brucite Mg(OH)2 (P-3m1)
functional: revPBE+D3
highest Γ phonon frequency (with NAC): 3767 cm⁻¹

spinel Cr₂HgSe₄
functional: r²SCAN+rVV10
μ_spin(Cr): 2.93 Bohr magnetons
expt.: ordered moment = 3 μB (for Cr, 2 K, saturation magnetization per Cr ion)

InVO4 (Cmcm), on the r2SCAN structure
functional: LC-ωPBE
computed smallest direct band-gap energy E_g,dir: 10.25 eV

Ga₅Y₃O₁₂ (Ia3̄d)
functional: hybrid DFT (HSE06)
static relative permittivity: 12.6
expt.: static permittivity = 11.56 (microwave dielectric ceramic)

iridarsenite (IrAs₂) (P2₁/c)
functional: vdW-DF3-opt2
atomic volume: 17.8 Å³/atom
expt.: volume = 17.34 Å³/atom (diffraction)

CdCl2-type NiI₂ (R3̄m)
functional: DFT (PBEsol)
unit-cell parameter a: 3.877 Å
c: 18.827 Å
expt.: a = 3.892 Å (CdCl2 type)

Na2O2 (P-62m)
functional: BEEF-vdW
formation energy: -1.12 eV per atom
expt.: formation enthalpy = -510.9 kJ/mol (298 K)

CoBaF₄ (Cmc2₁)
functional: r²SCAN+U
μ_spin(Co): 2.61 Bohr magnetons
expt.: ordered moment = 3.4 μB (for Co, 4.7 K)

delafossite CuFeO2 (R-3m)
functional: r²SCAN+D4
μ_spin(Fe): 3.86 Bohr magnetons
expt.: ordered moment = 4.4 μB (for Fe, by neutron diffraction)

SeCl4 (C2/c)
functional: DFT (r2SCAN)
computed electronic band gap: 3.23 eV

CsGeI₃ (R3m)
functional: DFT (r2SCAN)
atomic volume: 44.7 Å³/atom
expt.: volume = 42.79 Å³/atom (293 K, diffraction)

Cu6Sn5 (C2/c)
functional: PBE+D3
unit-cell parameter a: 10.941 Å
lattice constant b: 7.256 Å
c: 9.796 Å
beta: 98.67 degrees
expt.: a = 11.022, b = 7.282, c = 9.827 Å (on the paper's own axes)